Crystal & Space group & Case & Theory & Remark & Result & measured \\
\hline
Cs3F2Cl & No. 164 & - & PBEsol & - & C33 31.11 GPa; C44 13.63 GPa; ν_H 0.312; polycrystalline longitudinal elastic wave velocity v_l 2.789 km/s; shear sound speed (polycrystalline) 1.458 km/s; θ_D^el 155.4 K & - \\
ZrS2 & No. 166 & - & PBEsol on HSE06 bands+SOC & - & directionally averaged electron mobility at room temperature 38.81 cm²/Vs; electron mobility perpendicular to the c axis at room temperature 47.30 cm²/Vs; μ_n (∥ c, T = 300 K) 21.83 cm²/Vs; electron mobility (strain-plane average, 300 K) 47.30 cm²/Vs; electron mobility μ_e normal to the strain plane at room temperature 21.83 cm²/Vs; Tr(μ_h)/3 at room temperature 23.22 cm²/Vs & ZrS2 (C6 (CdI2 type), P-3m1): electron mobility = 4.3 cm²/(V s) (single crystal, 1.1e+18 carriers per cm³, in the basal plane, 298 K, Hall mobility, n-type) \\
MoTa5 & No. 164 & - & PBEsol & - & minimum optical phonon frequency ω_min at the Γ point (imaginary modes negative) 106.3 1/cm; phonon contribution to the basal-plane electrical resistivity at room temperature 16.73 uOhm cm; ρ_c (phonon-limited, 300 K) 16.59 uOhm cm; λ 0.670; 300 K electron mean free path 4.273 nm & - \\
TiNb2Ga & P4/mmm & - & PET-OMat-S (machine-learned potential) & - & V/N 17.1 Å³ per atom & - \\
In4AlP4As & Imm2 & +1.5% biaxial strain in the (010) plane & HSE06 & - & length of lattice vector a 4.194 Å; unit-cell edge length b 4.104 Å; length of lattice vector c 29.74 Å; density 4.444 g/cm^3; average nearest-neighbour interatomic distance 2.531 Å; shortest Al–neighbor distance in the first coordination shell 2.449 Å & - \\
AlB4N5 & I-4m2 & -2.25% biaxial strain in the (001) plane & GFN1-xTB (tight binding) & - & E_strain 14.60 meV/atom; direction-averaged in-plane stress σ_ip (positive for tension) -15.59 GPa & - \\
CuV & No. 221 & - & PBEsol & without LO-TO splitting & highest-frequency Γ mode without LO–TO splitting 193 1/cm & - \\
HgLi2SiSe2Te2 & No. 42 & +1.2% shear strain between [010] and [100] & HSE06 & - & average nearest-neighbour interatomic distance 2.464 Å; shortest Hg–neighbor distance in the first coordination shell 2.785 Å; largest Hg–ligand distance in the first coordination shell 2.819 Å & - \\
InGeCrF6 & No. 143 & - & TPSSh & - & highest spin moment of any atom 2.846 Bohr magnetons & - \\
In2S2Te & No. 71 & on the lattice of Lu2S2Te & optB88-vdW & - & density of states within about 0.2 eV of the Fermi energy 0.397 states/eV per atom & - \\
Ta2CuPdAl2 & C2/m & - & AM05 & - & density of states within about 0.2 eV of the Fermi energy 0.675 states/eV per atom & - \\
Ca2O2Br3 & No. 12 & - & SevenNet-l3i5 (machine-learned potential) & - & highest Γ-point phonon frequency of the simulation cell 1106 1/cm & - \\
MgCdSi2As4 & I-4 & -2.4% uniaxial strain along [110] & PET-MAD-S 1.6 (machine-learned potential) & - & E_strain 3.571 meV/atom; tension-positive uniaxial stress -2.051 GPa & - \\
Ga2ZnSc3 & No. 123 & - & PET-OMAD-S (machine-learned potential) & - & E_form -0.58 eV atom⁻¹ & - \\
MgCaPCl & No. 166 & - & HSE06+D3 & - & theoretical smallest direct gap 3.535 eV & - \\
PbMgLi2Se4 & No. 82 & - & DD-r2SCANH & - & theoretical band gap 2.29 eV & - \\
Pt2LaSrSb2 & No. 164 & - & PBEsol & - & V/N 25.6 Å³ per atom & - \\
Fe2YGeSi & No. 107 & - & LDA & - & density of states within about 0.2 eV of the Fermi energy 0.972 states/eV per atom; highest spin moment of any atom 0.000 Bohr magnetons & - \\
Ti2TaHfN2 & No. 6 & - & r2SCAN+SOC & - & V/N 13.2 Å³ per atom & - \\
Re3Ta & No. 129 & - & r2SCAN+rVV10+SOC & - & density of states within about 0.2 eV of the Fermi energy 0.709 states/eV per atom & - \\
Ga2PdSc3 & No. 123 & - & r²SCAN & - & E_form -0.76 eV atom⁻¹ & - \\
B20 NiSi & - & - & AM05 & - & V/N 11.1 Å³ per atom & NiSi (Pnma): volume = 12.10 Å³/atom (diffraction) \\
chalcopyrite CuGaS2 & I-42d & -2% uniaxial strain along [110] & HISS+SOC & without LO-TO splitting & highest-frequency Γ mode without LO–TO splitting 386 1/cm & unstrained CuGaS2 (chalcopyrite, I-42d): highest zone-centre phonon = 372 cm⁻¹ (Raman spectroscopy) \\
NaSbS & P21/m & - & PBEsol & - & minimum optical phonon frequency ω_min at the Γ point (imaginary modes negative) 21.94 1/cm & - \\
AlGa3Mg2O8 & No. 160 & -0.75% biaxial strain in the (0001) plane & DD-r2SCANH & - & theoretical band gap 6.70 eV & - \\
NiCu2SiSe4 & No. 42 & - & OFR2 & doubtful: it includes the strain energy of another functional's geometry & E_form -0.28 eV atom⁻¹ & - \\
Hg2AgBSe2S2 & No. 31 & - & LDA & doubtful: it includes the strain energy of another functional's geometry & alloy formation enthalpy from the Pmn21 parent compounds AgHg2BS4 and AgHg2BSe4 -8.657 meV/atom & - \\
hexagonal close-packed Ru & - & +3% uniaxial strain along [0001], other dimensions held & HSE06 & doubtful & E_strain 26.10 meV/atom & - \\
AgPdNb4 & No. 65 & - & MACE-MPA-0 (machine-learned potential) & - & minimum optical phonon frequency ω_min at the Γ point (imaginary modes negative) 73.05 1/cm & - \\
YNaSSe & No. 160 & - & LDA & - & m_h* (harmonic average over directions) 0.484 m_e & - \\
SiAs & No. 107 & - & r2SCAN+rVV10 & - & in-plane ρ_0 × λ (⊥ c) 8.145 10⁻¹⁶ Ω m²; ρ × λ parallel to the c axis 64.44 10⁻¹⁶ Ω m² & - \\
AgScBaS2Te & No. 63 & - & SevenNet-0 (machine-learned potential) & - & highest Γ-point phonon frequency of the simulation cell 243.4 1/cm & - \\